According to r²SCAN, La3Lu (space group Pm-3m, #221) has a density of 7.00 g/cc, an atomization energy per atom of 4.00 eV per atom and a total density of states (TDOS) at E_F of 1.14 per eV per atom.
At the a learned potential, at 300 K with vibrations, on a structure that the potential relaxed and DFT didn't level, TmHg2Zn (space group Fm-3m, #225) shows a finite-temperature volume V at 300 K (MLIP, vibrations included) of 20.83 A^3/atom.
At the r²SCAN level, DyTi2O5 (space group Pbam, #55) (NSP calculation) shows a density of 6.09 g/cc and a total density of states (TDOS) at E_F of 0.602 per eV per atom.
At the r²SCAN level, RbSnAs (space group P63mc, #186) shows an average volume per atom of 34 A^3/atom.
At the r²SCAN level, Na2Hg3SnBi4 (space group Cm) shows a width of the spectral range with hyperbolic behavior of 0.00 eV, a C*_ab of 2, a lightness index L* of 78, an a* of -1, a yellowness (b*) of -1 and a fraction of incident solar radiation absorbed by a flat surface of 50 %.
At the r²SCAN+rVV10 level, K3Mg2Cl7 (space group I4/mmm) shows a magnetic moment of 0.0 μ_B/atom.
At the an independent-particle absorption spectrum with spin-orbit coupling (r²SCAN, with HSE06's shift) level, Ge2ICl3 (space group Cm) (gap: HSE06, wavelength: 589, thickness: 500) shows a computed optical absorption edge minus bandgap (with SOC) of 0.01 eV and a double refraction at a wavelength of 589 nm with spin-orbit effects included of 0.349.
At the r²SCAN level, Zr3CTe (space group Cmcm) shows a width of the spectral range with hyperbolic behavior of 0.00 eV, a C*_ab of 8, a lightness index L* of 75, an a* of 3, a yellowness (b*) of 8 and a lowest plasma energy ħω_p over all polarisations of 2.00 eV.
When Ni3Sn2S2 (R-3m) is measured, the volume is 16.19 Å³/atom (diffraction). At the r²SCAN level, shandite-type Ni3Sn2S2 (space group R-3m) shows an average volume per atom of 16 A^3/atom.
At the r²SCAN+rVV10 level, Ti2NbAu (space group P42/mmc) shows a formation energy per atom of -0.3 eV per atom.
At the HSE level, ordered Ga0.5Al0.5N (space group P-4m2, #115) shows a magnetic moment of 0.0 μ_B/atom.
According to phonons alone in r²SCAN, at 300 K, ThPd2 (space group I4/mmm) has a r2SCAN electron mean free path at 300 K of 18.6 nm.
At the r²SCAN level, Sr2Pd2In (space group C2/c, #15) shows a formation energy per atom of -0.7 eV per atom.
When K3O(NO2) (I4cm) is measured, the volume is 19.74 Å³/atom (diffraction). At the r²SCAN+rVV10 level, K3O(NO2) (space group P-421m, #113) shows an average volume per atom of 18 A^3/atom.
According to r²SCAN, Ni2Si3 (space group P-3m1, #164) has a formation energy per atom of -0.2 eV per atom.
According to GGA-PBEsol, NiCuZn (space group Imm2, #44) has an electrical resistivity due to phonon scattering at 300 K along the least resistive direction of 3.25 μΩ cm, a resistivity anisotropy ρ_max/ρ_min of 1.79, an electron-phonon resistivity at 77 K in the Ziman approximation of 0.57 μΩ cm, a temperature coefficient of the phonon-limited resistivity at 300 K of 0.37 % per K, a Drude relaxation time at 300 K of 29.5 fs and a plasma frequency (PBEsol) of 6.50 eV.
According to HSE, In2GaSbSe3 (space group P3m1) has a computed smallest valence-to-conduction band separation at the same k-point of 0.44 eV.
At the r²SCAN+rVV10 level, Ag2CdGeSe4 (space group I-4, #82) shows an electron DOS mass of 0.08 m₀, a m*_e along the lightest axis of 0.09 m₀, a heaviest principal electron mass of 0.09 m₀, an interband spacing to the next-higher band at the electron band edge of 2.12 eV, a DOS effective mass m_d* for holes of 1.62 m₀ and a hole effective mass in the lightest direction of 0.75 m₀.
According to r²SCAN, Pb2SbTe (space group P4/mmm, #123) has a density of 8.29 g/cc, an atomization energy per atom of 2.81 eV per atom and a total density of states (TDOS) at E_F of 0.505 per eV per atom.
At the r²SCAN+rVV10 level, La3Ge2IBr2 (space group C2/m, #12) shows a degree of current spin polarization (negative when minority-spin dominated) of 0.0 %, an RMS Fermi velocity v_F,rms of 3.55 10⁵ m/s, a minimum plasma energy ħω_p over all directions of 0.51 eV, a resistivity scaling figure of merit ρ_0 × λ of 60.3 10⁻¹⁶ Ω m², a product of bulk resistivity and mean free path along the most favourable axis of 22.5 10⁻¹⁶ Ω m² and a product of bulk resistivity and mean free path along the least favourable axis of 605.3 10⁻¹⁶ Ω m².
At the G0W0@r²SCAN level, Na2Sr2Ti4VSi2O16(PO4) (space group C2) (start: r²SCAN) shows a minimum direct G0W0 band gap (r2SCAN starting point) of 5.07 eV and a lowest direct bandgap relative to the fundamental bandgap (one-shot GW from r2SCAN) of 0.15 eV.
At the PBEsol, quasi-harmonic to first order level, Ca3LuPd4 (space group Im-3m, #229) shows a direction-averaged linear CTE at 300 K from PBEsol of 17.5 10⁻⁶/K, an average α_L (PBEsol, 300–1000 K) of 17.8 10⁻⁶/K, a thermodynamic Gruneisen parameter γ_th from PBEsol at T = 300 K of 1.93 and a thermal pressure coefficient αK_T at 300 K (PBEsol) of 3.82 MPa/K.
At the GGA-PBEsol level, Mg3Pt2Be3 (space group R-3m) shows an ω_ln of 12.8 meV, a λ_L (clean limit) of 51 nm, a coherence length ξ of the defect-free superconductor of 95 nm, a superconducting gap anisotropy on the Fermi surface of 55 % and a λ_ep⟨(ħω)²⟩ of 487 meV².
According to GGA-PBEsol, Sr2TiTaO6 (space group I4/m) has an αK_T (PBEsol, 300 K) of 5.24 MPa/K and a mean linear CTE mismatch vs 11 × 10⁻⁶/K (300–1000 K, PBEsol) of 0.4 10⁻⁶/K.
At the r²SCAN level, RaAcPtAu3 (space group P3m1, #156) shows a formation energy per atom of -0.9 eV per atom.
According to GGA-PBEsol, Li2Mo3Ir15 (space group Cmmm, #65) has a formation energy per atom of -0.2 eV per atom.
According to GGA-PBEsol, Ca2MgAl3 (space group R-3m, #166) has an electrical resistivity due to phonon scattering at 300 K along the least resistive direction of 11.17 μΩ cm, a resistivity anisotropy ρ_max/ρ_min of 1.55, an electron-phonon resistivity at 77 K in the Ziman approximation of 1.51 μΩ cm, a temperature coefficient of the phonon-limited resistivity at 300 K of 0.377 % per K, a Drude relaxation time at 300 K of 11.8 fs and a plasma frequency (PBEsol) of 5.73 eV.
According to DFT-LDA, Y2CdH2 (space group I4/mmm, #139) has a formation energy per atom of -0.7 eV per atom.
When LiMnO2 (Pmmn) is measured, the volume is 9.23 Å³/atom (diffraction). According to r²SCAN+U, orthorhombic LiMnO2 has an average volume per atom of 9 A^3/atom.
At the r²SCAN level, TmPt2B (space group P6222) (remark: 4f moments left out) shows a magnetic moment of 0.0 μ_B/atom.
Experiment gives Pt3Al (phase not stated) a density of 17.453 g/cm³ (X-ray). According to r²SCAN, Pt3Al (space group R-3c, #167) has a density of 17.26 g/cc, an atomization energy per atom of 5.88 eV per atom and a total density of states (TDOS) at E_F of 0.59 per eV per atom.
According to r²SCAN, of the electrons alone, at long wavelengths, Ba2NdAlO5 (space group P21, #4) has a n of 1.925 and an optical anisotropy Δn of 0.052.